[DFT (LDA)] rhombohedral GaAl3O6 (R3, No. 146): theoretical maximum gap around the Fermi energy = 4.681 eV, theoretical HOMO-LUMO gap = 4.681 eV [measured: GaAl3O6 (alloy, R-3c): band gap 7.88 eV (film, XPS energy-loss onset)]
[DFT-PBEsol] rhombohedral CdPb3Se4 (R-3m, No. 166): unit cell dimension a = 4.237 Å, cell length c = 41.34 Å
[r2SCAN+rVV10] Nb4CN (P21/m), Hf substituting for Nb (next to 3 C), 6.25% Hf: electronic DOS in a window of about ±0.4 eV centered on the Fermi energy = 0.404 states/eV per atom
[DFT-PBEsol] (110)-oriented cubic Al2IrFe surface (Fm-3m, No. 225), 6.2 Å film: surface energy per unit area = 2.4 J/m²